Calculated properties

3R-TaS2 (R3m), +2% biaxial strain in the (0001) plane, other dimensions held by HSE06+D3(BJ) => density of states within about 0.2 eV of the Fermi level 0.623 states/eV per atom, mean Fermi velocity 3.289 10⁵ m/s, energy relative to the unstrained cell 13.35 meV/atom, mean in-plane stress, positive in tension 5.682 GPa
rhombohedral SnGeBi2S5 (R3m) by HSE03 (remark: doubtful: the gap is so narrow that the bands may be crossed or inverted) => calculated smallest direct gap 0.178 eV
hexagonal intermetallic NbNi2Al (P6_3/mmc) by WC => density of states within about 0.2 eV of the Fermi level 0.605 states/eV per atom
Cu4Sn (I4/m), +0.8% biaxial strain in the (001) plane by HSE06 => density of states within about 0.2 eV of the Fermi level 0.181 states/eV per atom, energy relative to the unstrained cell 0.780 meV/atom, mean in-plane stress, positive in tension 0.990 GPa
trigonal Au2In2Sb (gold indium antimonide) (P-3m1), -3% uniaxial strain along [11-20] by PET-OMAD-S (machine-learned potential) => energy relative to the unstrained cell 0.971 meV/atom, uniaxial stress, positive in tension -0.373 GPa
SrLaAg2P2 (P-3m1) by PET-OMAD-S (machine-learned potential) => volume 22 Å³/atom
NiAuAgIn (I-4m2) by HSE06 => volume 16 Å³/atom
rhombohedral CaCoF6 (calcium cobalt fluoride) (R-3m), on the lattice of BaCoF6 by PET-OMat-S (machine-learned potential) (remark: without LO-TO splitting) => highest zone-center phonon frequency 541 cm-1
tetragonal intermetallic Hf3Ru2Au (P4/mmm), on the lattice of Hf3Ru2Cu by r2SCAN+rVV10 => density of states within about 0.2 eV of the Fermi level 0.408 states/eV per atom
tetragonal CuBiOS (P4/nmm) by PBEsol (remark: without LO-TO splitting) => highest zone-center phonon frequency 440 cm-1
B1 AlN, -1.2% biaxial strain in the (001) plane by r2SCAN+D3(BJ)-ATM (remark: without LO-TO splitting) => highest zone-center phonon frequency 526 cm-1; vs experiment: AlN (F-43m): highest zone-centre phonon = 646 cm⁻¹ (film, infrared spectroscopic ellipsometry)
tetragonal La2MnO4 (lanthanum manganese oxide) (I4/mmm), at 16 GPa by AM05+U => largest spin moment on one atom 2.936 μB